In3GaAl3P7 (R3m, #160)
functional: PBEsol
wavenumber of the lowest-lying optical phonon at the Brillouin zone centre (negative if imaginary): 35.32 cm^-1

NbMo5Pt2 (P-4m2, #115)
functional: PET-OMat-S (machine-learned potential)
mean atomic volume: 16.0 Å³ per atom

KF (Fm-3m)
functional: PET-MAD-S 1.6 (machine-learned potential)
mean atomic volume: 18.8 Å³ per atom
experiment: volume = 19.11 Å³/atom (diffraction)

CdHgZn2Se3Te (P1)
functional: LDA
G_Hill: 21.69 GPa
Young's modulus (Voigt–Reuss–Hill average): 58.04 GPa
maximum phonon frequency at Γ (simulation cell): 226.3 cm^-1
isotropic Poisson ratio (VRH): 0.338
longitudinal sound velocity vl (polycrystalline): 3.703 km s⁻¹
polycrystalline transverse sound velocity: 1.831 km s⁻¹

ScSeF (P6_3/mmc, #194)
functional: PBEsol
stiffness matrix element C13: 57.31 GPa
stiffness matrix element C33: 170.2 GPa
stiffness matrix element C44: 64.94 GPa
isotropic Poisson ratio (VRH): 0.288
longitudinal sound velocity vl (polycrystalline): 5.946 km s⁻¹
polycrystalline transverse sound velocity: 3.244 km s⁻¹

Cu2ZnZrSe4 (I-42m, #121), shear strain of +1.5% between the [001] and [100] directions
functional: PBEsol
strain energy Es: 0.160 meV atom⁻¹
shear stress component: 0.153 GPa

K2PdS2 (Cmc2_1, #36)
functional: PBEsol
E_f: -0.94 eV/atom

Sc4Rh4Te3S (P-43m)
functional: PBEsol
remark: doubtful: the gap is so narrow that the bands may be crossed or inverted
theoretical bandgap energy: 0.13 eV

Ru7Co (Fm-3m, #225)
functional: PBEsol
DOS within ~0.2 eV of EF: 1.052 states/eV per atom
G_Hill: 205.4 GPa
Young's modulus (Voigt–Reuss–Hill average): 511.2 GPa
stiffness matrix element C11: 530.0 GPa
stiffness matrix element C12: 235.1 GPa
stiffness matrix element C44: 256.5 GPa

Li2BrClF8 (P-4, #81)
functional: r2SCAN
E_f: -1.57 eV/atom

IrRh7 (Fm-3m, #225)
functional: HISS
mean atomic volume: 13.4 Å³ per atom

In2Te (C2/m), -3% biaxial strain in the (001) plane
functional: LDA
DOS within ~0.2 eV of EF: 0.329 states/eV per atom